crystal; space group; system; functional; remark; result; experimental value
MnPt₇Si₂; I4/mmm; -; SCAN; -; magnetic moment 0.4 μB/atom; -
TiPt₂Se₃Te₃; P31m; -; rev-vdW-DF2; -; formation energy -0.5 eV/atom; -
C₃₈H₂₂; P2₁/c; 2 GPa; HSE06+D3(BJ); doubtful: the cell isn't fully relaxed; volume 9 Å³/atom; C38H22 (P21/c) at ambient pressure: volume 10.64 Å³/atom (173 K, diffraction)
ZrNbPd₁₂Sb₂; I4/mmm; -; r²SCAN; -; "lattice constant a 8.028 Å; lattice constant c 7.923 Å; density 11.09 g/cm³; mean distance to the nearest neighbour 2.784 Å"; -
Na₂ScTiSe₄; P2/m; -; optPBE-vdW; -; "spin polarisation near the Fermi level 96.29 %; largest spin moment on one atom 0.801 μB"; -
Sc₃S₄; C2/m; biaxial ε_∥ = -0.75%, (010) plane; r²SCAN; -; volume 20 Å³/atom; -
rock-salt HgO; Fm-3m; initial structure: rock salt; MS-PBEl; -; volume 15 Å³/atom; HgO (Imm2): volume 16.13 Å³/atom (diffraction)
orthorhombic WO₃; Pbcn; 4 GPa; HSE; -; volume 13 Å³/atom; WO3 (P21/c) at ambient pressure: volume 13.24 Å³/atom (diffraction)
GeS2; P21/c; -; rev-vdW-DF2; -; electron effective mass 0.66 m_e; -
Sr3V2O8; R-3m; +2% biaxial strain in the (10-10) plane, other dimensions held; GGA-PBEsol; -; "energy relative to the unstrained cell 6.993 meV/atom; mean in-plane stress, positive in tension 4.127 GPa"; -
Hf₂Ir₂Co₂GaAl; P-4m2; -; PET-OMat-S (machine-learned potential); -; lowest optical phonon at the zone centre (negative if imaginary) 90.63 cm⁻¹; -
Fe₁₀CoPt; P-1; -; r²SCAN; -; "density 9.336 g/cm³; mean distance to the nearest neighbour 2.466 Å; lattice constant a 4.797 Å; lattice constant b 5.776 Å; lattice constant c 6.288 Å; mean distance from the Pt site to its 8 nearest neighbours 2.546 Å"; -